Calculated properties

alpha-SrSi2; DFT (PBE); formation energy: -0.4 eV per atom; vs experiment: SrSi2 (I41/amd): formation enthalpy -120.9 kJ/mol, or -0.4177 eV/atom (298 K, Knudsen effusion mass spectrometry and weight loss)
Sb2Se3 in Pnma; PBEsol+D3(BJ) (remark: doubtful: it includes the strain energy of another functional's geometry); formation energy: -0.2 eV per atom; vs experiment: formation enthalpy -30.5 kcal/mol (298 K, high-temperature calorimetry)
monoclinic TiTaGe2Si2 in C2; DFT (PBE); formation energy: -0.4 eV per atom
SnGe in P63mc; r2SCAN+D3(BJ) (remark: doubtful: it includes the strain energy of another functional's geometry); formation energy: 0.0 eV per atom
monoclinic GaIn3O6 in Cm; PBE+D3(BJ) (remark: doubtful: it includes the strain energy of another functional's geometry); formation energy: -1.6 eV per atom
TiFe in Pm-3m; DFT (r2SCAN); formation energy: -0.2 eV per atom; vs experiment: formation enthalpy -45 kJ/mol, or -0.2332 eV/atom (298 K, solution calorimetry in liquid Al)
rhombohedral Au2CuSn3 in R-3c; DFT (PBEsol); formation energy: -0.2 eV per atom
rhombohedral In2AlGaO6 in R3; MACE-MPA-0+D3(BJ) (machine-learned potential); formation energy: -2.2 eV per atom
geikielite (MgTiO3) in R-3; DFT (r2SCAN); formation energy: -3.2 eV per atom; vs experiment: formation enthalpy -1572.8 kJ/mol (geikelite, 298.15 K)
monoclinic Cd3HgSe3S in Pm; DFT (r2SCAN) (remark: doubtful: it includes the strain energy of another functional's geometry); formation energy: -0.6 eV per atom
trigonal Hf3MoW2C3N3 in P31m; MACE-MPA-0 (machine-learned potential); formation energy: -0.6 eV per atom
β-Nb2N; DFT (PBEsol); formation energy: -1.1 eV per atom; vs experiment: formation enthalpy -255.6 kJ/mol, or -0.8832 eV/atom (298.15 K, combustion bomb calorimetry)